Cu6Zn (space group R-3), (10-11) surface, 4.2 Å film; r²SCAN; near-Fermi-level density of states (DOS, window half-width ≈ 0.2 eV): 0.316 states/eV per atom
Ca4H2F2BrCl3 (space group No. 42); r²SCAN+D3(BJ) (remark: doubtful); directionally averaged hole effective mass (harmonic mean): 1.303 m_e
Zr2In (space group P63/mmc), neutral H interstitial, 36-atom cell; r²SCAN; max. displacement of host atoms: 0.065 Å
CeO (space group No. 225), (001) face, 9.8 Å film; HSE03; near-Fermi-level density of states (DOS, window half-width ≈ 0.2 eV): 0.741 states/eV per atom
Pd5Au2Te (space group I4/mmm), (100) surface, 8.1 Å film; PET-OMAD-S (machine-learned potential); surface energy σ: 1.3 J m⁻²
ordered ZnSe0.25Te0.75 (space group No. 215), Sb_Zn, 1 in 16; HSE12; total spin moment m_s of the cell: 1 μB; largest atomic spin magnetic moment: 0.419 μB
Ag2CdSiS4 (space group I-42m), (100) surface, 13.8 Å film; HSE12; calculated band gap E_g: 2.0 eV; vs measured: bulk Ag2CdSiS4 (Pmn21): band gap = 2.56 eV (powder, diffuse reflectance)
TaMoC2 (space group P-3m1); HISS; near-Fermi-level density of states (DOS, window half-width ≈ 0.4 eV): 0.448 states/eV per atom
Gd2CoAl4Ge2 (space group No. 139); r²SCAN+SOC; near-Fermi-level density of states (DOS, window half-width ≈ 0.2 eV): 0.260 states/eV per atom; largest atomic spin magnetic moment: 6.812 μB; magnitude of the largest atomic orbital magnetic moment: 0.012 μB
Ti2Nb3N5 (space group No. 12), (010) face, 4.3 Å film; PET-MAD-S 1.6 (machine-learned potential); surface energy σ: 1.1 J m⁻²
IrSbS (space group No. 29), (100) face, 9.0 Å film; HSE; electron affinity χ: 4.5 eV
Ca3Y (space group No. 129), (001) face, 21.5 Å film; HISS; vacuum work function: 2.8 eV
Cs3Ag3As2 (space group No. 166); HSE; bulk modulus: 18 GPa
FeCo5Ga2 (space group No. 139), Li_Ga, 1 in 8; r²SCAN; lattice parameter a: 4.029 Å; c lattice constant: 11.34 Å; avg. dopant–NN distance (8 neighbors): 2.517 Å; atomic volume change ΔΩ/Ω_0: -0.652 %
ZnIn2MnO6 (space group No. 146); GGA-PBEsol; largest atomic spin magnetic moment: 2.535 μB
V2AuS4 (space group No. 44), Va_Au⁰, 35-atom cell, from the pure elements; LDA (remark: doubtful: it includes the strain energy of another functional's geometry); formation energy: 0.2 eV